Computed values

Task: estimate the DFT (PBE) result for CdZnSe2 (space group P3m1).
Answer: electron band mass 0.08 mₑ

Task: estimate the MACE-MPA-0+D3(BJ) (machine-learned potential) result for Cu2GaAlO4 (space group P2/m).
Answer: average volume per atom 10.6 A^3/atom

Task: estimate the DFT (PBEsol) result for TaMnGe4 (space group C2/m).
Answer: calculated band-gap energy 0.00 eV

Q: What does DFT (PBE) give for B1 lanthanum monotelluride?
A: The bulk modulus K is 55 GPa.
When LaTe (Fm-3m) is measured, the bulk modulus is 55 GPa.

Q: What does GFN1-xTB (tight binding) give for Nb3SnS8 (space group R3m) (remark: doubtful: it relaxed to a cell whose proportions differ from the given one's by over 8%; without LO-TO splitting)?
A: The maximum zone-center phonon frequency (no LO-TO splitting) is 356 cm^-1.

Task: estimate the HSE06@PBE result for Si2N2O (space group Cmc21) (+2% uniaxial strain along [001], other dimensions held).
Answer: calculated lowest direct band-gap energy E_dir 6.316 eV

Task: estimate the DFT (PBEsol) result for KBiO2 (space group R-3m) (remark: without LO-TO splitting).
Answer: maximum zone-center phonon frequency (no LO-TO splitting) 395 cm^-1

Task: estimate the SevenNet-0 (machine-learned potential) result for h-magnesium oxide (space group P6_3/mmc) (at 16 GPa).
Answer: lowest zone-center optical phonon frequency (negative if imaginary) 285.9 cm^-1

Task: estimate the r2SCAN meta-GGA result for TiTa2W3 (space group P2/m).
Answer: d_min(W–first shell) 2.728 Å and longest center-to-vertex distance in the W coordination polyhedron 3.238 Å

Q: What does DFT (PBEsol) give for rock-salt RbCl (space group Fm-3m)?
A: The ΔEf is -1.98 eV per atom.
Experimentally, it has a formation enthalpy of -433 kJ/mol (298 K).

Task: estimate the SevenNet-l3i5 (machine-learned potential) result for Hf4PtZn (space group C2/m).
Answer: modulus of rigidity (Hill average) 29.07 GPa, aggregate Young's modulus Y (VRH) 81.26 GPa, Hill-averaged Poisson ratio 0.398, longitudinal wave speed cL in a polycrystal 3.549 km s⁻¹, S-wave velocity of the polycrystalline material 1.462 km s⁻¹ and elastic Debye temperature θD 182.0 K

Q: What does MACE-MPA-0 (machine-learned potential) give for ordered RbCl0.75Br0.25 (space group Pmmm)?
A: The average volume per atom is 33.1 A^3/atom.